We ran TASK on FeSeSN3Cl2 (P-1, No. 2) and found that its net moment is 0.38 μB per atom.
When anatase TiO2 (I41/amd, No. 141) (under biaxial strain of -1% in the (001) plane) is calculated with PET-OMat-S (machine-learned potential), the energy relative to the unstrained cell is 2.040 meV/atom and the mean in-plane stress, positive in tension is -2.715 GPa.
We ran r2SCAN meta-GGA on Ti4PbZnN2 (P-6m2, No. 187) (remark: doubtful: it includes the strain energy of another functional's geometry) and found that its energy of formation is -1.07 eV per atom.
When PtPdLaGe2 (F222, No. 22) (atomic ordering with F222 symmetry) is calculated with GGA-PBEsol (remark: doubtful: the cells may differ in a second way, such as a distortion that only some of them made, so their differences needn't come from the stated change), the energy relative to the I-4m2 order is 2.050 meV/atom.
We ran GGA-PBEsol on CuTl2Cl2Br2 (I4/mmm, No. 139) and found that its energy of formation is -0.76 eV per atom.
We ran B3PW91 on GeH4 (I-43m, No. 217) and found that its calculated smallest direct gap is 9.715 eV.
When Ni3Co5Ru2 (P3m1, No. 156) is calculated with WC, the calculated band gap is 0.00 eV.
We ran r2SCAN meta-GGA on InZr2Hf (P4/mmm, No. 123) and found that its energy of formation is -0.26 eV per atom.
When Fe3Sn2 (R-3m) (+1.5% biaxial strain in the (0001) plane) is calculated with r2SCAN meta-GGA, the density of states within about 0.2 eV of the Fermi level is 0.478 states/eV per atom, the spin polarisation near the Fermi level is -20.32 % and the largest spin moment on one atom is 2.503 μB. As measured, unstrained Fe3Sn2 (R-3m) has an ordered moment of 2.1 μB (single crystal, for Fe, 5 K, saturation magnetization per Fe).
When GaCu2Ni3 (Cmmm, No. 65) (+1% axial strain in the [001] direction) is calculated with r2SCAN meta-GGA, the longest distance from Ga to its first shell of neighbours is 2.600 Å and the mean transverse strain is -0.457 %.
When SnSb2Se2Te2 (Imm2) is calculated with r2SCAN meta-GGA, the lattice constant a is 5.965 Å, the lattice constant b is 6.056 Å, the lattice constant c is 12.19 Å, the density is 5.847 g/cm³ and the mean distance to the nearest neighbour is 2.768 Å.
When In2PdPtLa (P4/nmm, No. 129) is calculated with PET-OMat-S (machine-learned potential), the energy of formation is -0.72 eV per atom.
We ran r2SCAN meta-GGA on Pd5Si (Amm2) (on the lattice of Cu5Si) and found that its density of states within about 0.2 eV of the Fermi level is 0.545 states/eV per atom.
When ZnSiN2 (R3m, No. 160) (constrained to the ZnGeN2 lattice) is calculated with PET-MAD-S 1.6 (machine-learned potential) (remark: without LO-TO splitting), the top optical phonon is 952 cm⁻¹.
When InTi4N3 (P63/mmc, No. 194) is calculated with MVS, the calculated band gap is 0.00 eV.
We ran rev-vdW-DF2 on TiTaSe4 (P-3m1, No. 164) and found that its energy of formation is -0.98 eV per atom.